[DFT (r2SCAN)] VTiC in I-42d, (1 1 0) surface plane, 9.7 Å film (remark: doubtful: the cells may be in different spin or electronic states, so their differences needn't come from the stated change): surface energy σ = 3.2 J/m^2
[DFT-PBEsol] Al4NAs3 in C2, neutral As vacancy (site 2 of 2), 48-atom cell, from the pure elements: defect formation enthalpy ΔH_f = 1.1 eV
[DFT (r2SCAN)] Al3CuRu in I4mm, neutral Al antisite on the Ru site, 25-atom cell, from the pure elements: defect formation enthalpy ΔH_f = 2.7 eV
[MACE-MPA-0 (machine-learned potential)] alpha-quartz SiO2 in P3221: bulk modulus B = 35 GPa [experiment: bulk modulus = 36.6 GPa (quartz, isotropic polycrystalline average)]
[DD-r2SCANH+SOC] Ag2GeS3 in Cmc21, Sn substituting for Ge, 1 in 6: calculated largest energy gap near the Fermi level = 1.726 eV, calculated electronic gap between occupied and empty levels = 1.726 eV [experiment: undoped Ag2GeS3 (Cmc21): band gap = 1.98 eV (optical absorption edge)]
[DFT-PBEsol] In4GaPAs4 in Cm, (010) surface, 4.2 Å film: ionization energy = 5.2 eV
[M06-SX] TiInAgCu2Se4 in P-42m (remark: doubtful: it includes the strain energy of another functional's geometry): mixing energy relative to Ag3InTiSe4 and Cu3InTiSe4 in the P-43m structure = -22.08 meV atom⁻¹
[DFT (LDA)] SnWS2Se2 in P-6m2, In substituting for Sn, 1 in 4: mean density of states in a window of roughly ±0.4 eV centred on E_F = 0.299 states/eV per atom
[PET-OMat-S (machine-learned potential)] RhIr2Fe in I-4m2, (1 0 0) surface plane, 3.8 Å film: surface energy σ = 2.5 J/m^2
[hybrid DFT (HSE06)] GaZrSc2N in P4/mmm: mean density of states in a window of roughly ±0.4 eV centred on E_F = 0.410 states/eV per atom
[hybrid DFT (HSE06)] Sn2NiAuPd in P3m1, (11-20) surface plane, 4.4 Å film (remark: doubtful: it includes the strain energy of another functional's geometry): surface energy σ = 0.9 J/m^2
[DFT (r2SCAN)] Pd3TiCa2Sb4 in P-4m2: mean density of states in a window of roughly ±0.4 eV centred on E_F = 0.387 states/eV per atom, electron spin polarization in an energy window around E_F = 23.51 %, largest single-site spin moment (m_max) = 0.573 μB
[r2SCAN+rVV10] MnCs3O3 in P1, Sr substituting for Cs (5-fold site), 1 in 12 (remark: doubtful: it includes the strain energy of another functional's geometry): ΔE_sub = -0.7 eV
[PET-MAD-S 1.6 (machine-learned potential)] Ca3Pt2Ga9 in C2/m, neutral Ca-on-Pt antisite, 28-atom cell, from the pure elements: defect formation enthalpy ΔH_f = 1.8 eV
[r2SCAN+rVV10] Pd7V in I4/mmm, (1 0 0) surface plane, 5.8 Å film: work function = 4.9 eV
[hybrid DFT (HSE06)] W3TaN4 in P-6m2, (11-20) surface plane, 7.2 Å film: work function = 4.7 eV
[hybrid DFT (HSE06)] AuPdPt2Ba6 in R3, Cu substituting for Pt (site 1 of 2), 1 in 6: ΔE_sub = 1.9 eV
[hybrid DFT (HSE06)] InPdTi in P-62m, (10-10) surface plane, 17.6 Å film (remark: doubtful: it includes the strain energy of another functional's geometry): surface energy σ = 1.5 J/m^2
[DFT-PBEsol] CrCuBaTe3 in P21/m: E_f = -0.6 eV/atom
[optB88-vdW] RuLaCa2O6 in R-3, Ir substituting for Ru, 1 in 4 (remark: doubtful: the moment doesn't fit the electron count, so bands are partly filled on this k-mesh): M_tot per cell = 6.85 μB, largest single-site spin moment (m_max) = 1.849 μB
[hybrid DFT (HSE06)] NaY2AgSe4 in P2/m, neutral Ag-on-Y antisite (site 1 of 2), 32-atom cell, from the pure elements (remark: doubtful: it includes the strain energy of another functional's geometry): defect formation enthalpy ΔH_f = 6.6 eV
[WC] Zn6HfSc5 in Cmmm, (0 1 0) surface plane, 20.9 Å film: calculated electronic band gap = 0.0 eV
[DFT (r2SCAN)] tetragonal WO3 in P4/nmm, Er substituting for W, 25% Er: M_tot per cell = 6 μB, largest single-site spin moment (m_max) = 3.291 μB
[MS1] CaYPd5Si2 in P4/mmm, neutral Pd interstitial, 36-atom cell: mean density of states in a window of roughly ±0.4 eV centred on E_F = 0.410 states/eV per atom
[DFT (r2SCAN)] Al2FeMn, slab cut parallel to the (110) plane, about 8 Å thick, with Ti for the outermost Al (remark: doubtful): calculated electronic band gap = 0.0 eV
[mTASK] 4H-CdBr2, ultrathin sheet, 1 layer: m_e* = 0.57 m0
[hybrid DFT (HSE06)] ordered Mg0.8Zn0.2Rh in P4/mmm, neutral Zn-site vacancy, 40-atom cell: mean density of states in a window of roughly ±0.4 eV centred on E_F = 0.422 states/eV per atom
[DFT-PBEsol] monoclinic VInO4 in C2/m, Mn substituting for In (site 2 of 2), 1 in 4: ΔE_sub = 0.5 eV
[N12] ordered RhGe0.75Si0.25 in Pm: mean density of states in a window of roughly ±0.4 eV centred on E_F = 0.458 states/eV per atom
[DFT (r2SCAN)] WTi3GeSi7 in P2, neutral Ti-site vacancy (next to 10 Si, 2 Ti and 2 W), 36-atom cell: mean density of states in a window of roughly ±0.4 eV centred on E_F = 0.325 states/eV per atom
[vdW-DF-cx] InSc2Mg in Pmmm, (1 1 0) surface plane, 7.7 Å film (remark: doubtful: it includes the strain energy of another functional's geometry): surface energy σ = 1.3 J/m^2
[SevenNet-0 (machine-learned potential)] Cs2RuF2I2Br2 in Fmmm (remark: doubtful: it relaxed to a cell whose proportions differ from the given one's by over 8%): E_f = -1.4 eV/atom